First-principles data

[MACE-MPA-0 (machine-learned potential)] monoclinic CoFe5MnGe (No. 6): transverse wave speed c_T in a polycrystalline solid = 2.883 km/s, Θ_D (elastic) = 421.8 K
[GGA-PBEsol] ZrSHCl (R3m), sheet, 1 layer (remark: doubtful): IP = 6.70 eV
[rMGGAC] delafossite CoPdO2 (No. 166), Pt_Pd center, 25% Pt: DOS near E_F (about ±0.4 eV) = 0.154 states/eV per atom
[MACE-MPA-0 (machine-learned potential)] tetragonal Al3PtCo2 (No. 123) (remark: doubtful: it relaxed to a cell whose proportions differ from the given one's by over 8%): average volume per atom = 12.6 A^3/atom
[HSE] rhombohedral gold(0001) surface (No. 166), 14.3 Å film: calculated band gap E_g = 0.00 eV; vs experiment: bulk Au (Fm-3m): band gap 0 eV (a metal, no gap)
[r²SCAN] trigonal IrAg2F6 (No. 162), Pb_Ag center, 25% Pb: DOS near E_F (about ±0.4 eV) = 0.596 states/eV per atom, spin polarisation in the vicinity of the Fermi level = -40.47 %, total spin magnetic moment of the cell = 1 μ_B, largest on-site spin moment = 0.271 μ_B
[PET-OMat-S (machine-learned potential)] cubic PdRuP (No. 216), Pt_Pd center, 1 in 8: substitution energy E_sub = 0.01 eV
[WC] TlMo2O2Cl7 (P-1), neutral Tl-on-Mo antisite (5-fold site), 24-atom cell: calculated largest eigenvalue gap in the neighborhood of the Fermi level = 0.438 eV, calculated HOMO-LUMO gap = 0.058 eV
[vdW-DF-cx] rhombohedral sodium lanthanum titanate (No. 146), V_Ti^0 center (site 2 of 2), 40-atom cell: total spin magnetic moment of the cell = 3.998 μ_B, largest on-site spin moment = 0.745 μ_B
[r2SCAN+SOC] orthorhombic Sn3CuAg11Sb (No. 25): DOS near E_F (about ±0.4 eV) = 0.256 states/eV per atom
[GGA-PBEsol] tetragonal Ga2Ni5Fe(100) surface (No. 139), 7.3 Å film: DOS near E_F (about ±0.2 eV) = 0.789 states/eV per atom, spin polarisation in the vicinity of the Fermi level = -43.40 %, largest on-site spin moment = 3.019 μ_B
[HISS] orthorhombic FeMnGe(001) surface (No. 62), 11.2 Å film: magnetization M = 2.09 μB per atom